Q: What does DFT-r2SCAN give for the Hf-Ti-In compound Hf2Ti2In (No. 47)?
A: The lattice parameter a is 3.207 Å, the b-axis length is 4.058 Å, the cell length c is 15.47 Å, the mass per unit volume is 9.365 g/cm³, the mean nearest-neighbour distance is 2.964 Å and the shortest Hf nearest-neighbour distance is 2.927 Å.

Task: estimate the OFR2 result for the niobium carbide NbC (No. 187).
Answer: mean atomic volume 11.5 Å³/atom
Measurements on NbC (Fm-3m) find a volume of 11.16 Å³/atom (diffraction).